Calculated properties

With r2SCAN, we obtain for In₄Sb₃N (P4̄3m) a cell volume per atom of 29.2 Å³ per atom.
With HSE06, we obtain for Ti₂Nb₄CN₅ (P3m1) a cell volume per atom of 10.5 Å³ per atom.
With CHGNet 0.3.0 (machine-learned potential), we obtain for Ba₂CuAu (P6₃/mmc) (-1.5% [11̄00] uniaxial strain) a cell volume per atom of 38.3 Å³ per atom.
Calculations on ferroelectric LiTaO3 (R3c) (+4.5% biaxial strain in the (0001) plane) with r2SCAN yield a cell volume per atom of 11.2 Å³ per atom. Measurements on unstrained LiTaO3 (R3c) find a volume of 10.56 Å³/atom (diffraction).
Calculations on RbFeTe₂ (C2/c) with r2SCAN yield a cell volume per atom of 36.5 Å³ per atom.
With r2SCAN, we obtain for wurtzite MgSe (P63mc) (+1% biaxial strain in the (0001) plane) a cell volume per atom of 26.6 Å³ per atom.
With PBEsol, we obtain for defect chalcopyrite manganese gallium sulfide a cell volume per atom of 21.0 Å³ per atom. In the lab, MnGa2S4 (C2/c) shows a volume of 20.77 Å³/atom (diffraction).
With PBEsol, we obtain for hexagonal hafnium diboride a cell volume per atom of 9.7 Å³ per atom. As measured, it has a volume of 9.90 Å³/atom (diffraction).
With rev-vdW-DF2, we obtain for SnO (Pmn21) (remark: doubtful: it relaxed to a cell whose proportions differ from the given one's by over 8%) a cell volume per atom of 19.6 Å³ per atom. When SnO (P4/nmm) is measured, the volume is 18.13 Å³/atom (296 K, diffraction).
With HSE06+D3(BJ), we obtain for HgI (dimercury diiodide) (I4/mmm) a cell volume per atom of 38.9 Å³ per atom. Experiment gives HgI (I4/mmm) a volume of 34.92 Å³/atom (150 K, diffraction).
Calculations on HfRh₂Cu (P4/mmm) with vdW-DF3-opt1 yield a cell volume per atom of 14.4 Å³ per atom.
With PBEsol, we obtain for ordered ZnS₀.₆Te₀.₄ (C2) (-3% [010] uniaxial strain) a cell volume per atom of 22.2 Å³ per atom.
Calculations on Co₄Ti₃Ni (Im3̄m) with PBEsol yield a cell volume per atom of 11.8 Å³ per atom.
Calculations on GaAl₂NP₂ (Cm) with r2SCAN yield a cell volume per atom of 16.5 Å³ per atom.
With HSE06, we obtain for Mg₄CuGa (I422) (biaxial ε_∥ = +1.5%, (100) plane) a cell volume per atom of 19.5 Å³ per atom.
Calculations on SrLaCuIn (F4̄3m) with r²SCAN+SOC yield a cell volume per atom of 29.0 Å³ per atom.
With HSE06, we obtain for LaBiScAlO₆ (R3) a cell volume per atom of 12.1 Å³ per atom.
Calculations on ZnAsS₃ (C2/m) with PET-MAD-S 1.6+D3(BJ) (machine-learned potential) yield a cell volume per atom of 20.6 Å³ per atom.
With PBEsol, we obtain for ordered Ba₀.₂₅Ca₀.₇₅Se (P4/mmm) (under 2 GPa pressure) a cell volume per atom of 27.1 Å³ per atom.
Calculations on CdZnSeTe (P3m1) (-1.5% biaxial strain in the (0001) plane) with HSE06 yield a cell volume per atom of 28.4 Å³ per atom.
Calculations on LaAuGa₆ (P4/mmm) (under 5 GPa pressure) with r2SCAN yield a cell volume per atom of 18.7 Å³ per atom.
Calculations on ordered BaAgAs₀.₅Sb₀.₅ (P6̄m2) with r²SCAN+SOC yield a cell volume per atom of 29.9 Å³ per atom.
Calculations on NiWSe₄ (P2/c) with r2SCAN yield a cell volume per atom of 19.2 Å³ per atom.
Calculations on ordered Hf₀.₂₅Zr₀.₅Ti₀.₂₅N (Pmmm) with PBEsol yield a cell volume per atom of 11.2 Å³ per atom.